With rigid-ion Morse (force field), we obtain for TiSiO₄ (titanium orthosilicate) (Cmmm, orthorhombic) a volume of 9.4 Å³/atom. Calculations on LaTi₂TaO₈ (I4̄m2, tetragonal) with r2SCAN meta-GGA yield a volume of 13.2 Å³/atom. Calculations on TaMo4 (R-3m) with PET-OMat-S (machine-learned potential) yield a volume of 16.2 Å³/atom. With GGA-PBE, we obtain for TaNi₂ (I4/mmm, tetragonal) a volume of 13.3 Å³/atom. Experimentally, it has a volume of 13.23 Å³/atom (diffraction). With GGA-PBE, we obtain for Li3SbS3 (R-3) a volume of 20.8 Å³/atom. Calculations on Cu₂PBr (R3m, rhombohedral) with GGA-PBE yield a volume of 20.2 Å³/atom. With GGA-PBEsol, we obtain for Zr₂CN (P4/mmm, tetragonal) a volume of 12.2 Å³/atom. Calculations on ordered CdTe₀.₁₂₅S₀.₃₇₅Se₀.₅ (R3m, rhombohedral) with PET-OMat-S (machine-learned potential) yield a volume of 29.2 Å³/atom. Calculations on Mn₂FeGe (Ama2, orthorhombic) with GGA-PBEsol yield a volume of 11.4 Å³/atom. Calculations on ordered Ge₀.₃₇₅Si₀.₆₂₅ (Cm, monoclinic) with GGA-PBE yield a volume of 21.7 Å³/atom. With PET-OMAD-S (machine-learned potential), we obtain for Zn3SSe2 (P63mc) a volume of 21.3 Å³/atom. With MACE-MPA-0 (machine-learned potential), we obtain for ordered Lu₃Ta₀.₅Nb₀.₅O₇ (C2/m, monoclinic) a volume of 12.7 Å³/atom.